Benchmark for K2SrP4O12 (I-4)

Density: calculated: PBE0 2.76 g/cm³; r2SCAN meta-GGA 2.84 g/cm³; DFT (PBE) 2.67 g/cm³; HSE06 hybrid DFT 2.75 g/cm³ | experiment: 2.838 g/cm³ (tetragonal, X-ray diffraction)
Volume: calculated: DFT (PBE) 15.78 Å³/atom; HSE06 hybrid DFT 15.3 Å³/atom; r2SCAN meta-GGA 14.81 Å³/atom; PBE0 15.26 Å³/atom | experiment: 14.74 Å³/atom (296 K, diffraction)